| crystal | symmetry | case | experimental value | method | remark | result |
|---|---|---|---|---|---|---|
| YTlSSe | P-6m2, hexagonal | -1.2% strain applied along the [0001] axis | - | DFT-r2SCAN | - | unit-cell parameter a 4.096 Å; lattice constant c 15.12 Å; volumetric mass density 6.111 g/cm³; mean nearest-neighbour distance 2.917 Å; shortest Tl–neighbor distance in the first coordination shell 3.245 Å; longest center-to-vertex distance in the Tl coordination polyhedron 3.290 Å |
| barium calcium tungstate | C2/m, monoclinic | +1% strain applied along the [001] axis | unstrained Ba2CaWO6 (I4/m): optical gap = 3.6 eV (at room temperature, from the onset of optical absorption) | DFT-HSE06 | - | theoretical E_gap 4.34 eV |
| ZnIn4As4S | R3m | - | - | DFT-r2SCAN | - | volume 26.9 A^3/atom |
| NbRhGe (niobium rhodium germanide) | F-43m, cubic | uniaxial [110] strain of +1.5%, laterally clamped | - | DFT-PBEsol | doubtful | total (electronic + ionic) dielectric constant 31.8 |
| Sc2CuGa3 | P3m1 | - | - | DFT (LDA) | - | mean density of states in a window of roughly ±0.2 eV centred on E_F 0.238 states/eV per atom |
| Mg₂AgAlSe₄ (magnesium silver aluminum selenide) | I-42m, tetragonal | +0.8% (001) biaxial strain | - | DFT-r2SCAN | - | energy difference ΔE with respect to the unstrained lattice 0.497 meV per atom; mean in-plane stress σ_∥ (positive = tensile) 0.383 GPa |
| Pb2CdSn2S5 | R-3m | - | - | DFT-PBEsol | - | E_form -0.51 eV/atom |
| CsCa₄P₂As | P4/mmm, tetragonal | - | - | DFT-PBEsol | - | C44 -2.07 GPa |
| InGa₃P₃Sb | P3m1, trigonal | at a pressure of 2 GPa | - | r2SCAN+rVV10+SOC | - | theoretical E_gap 0.00 eV |
| CuNi₂Al₃ intermetallic | P4/mmm, tetragonal | - | - | DFT-r2SCAN | without LO-TO splitting | highest Γ-point phonon frequency 369 cm-1 |
| CdZrAg | P63/mmc | - | - | DFT-HSE06 | - | compression modulus 92 GPa |
| CdCuZn₂ intermetallic | P4/mmm, tetragonal | - | - | DFT-r2SCAN | - | volume 14.9 A^3/atom |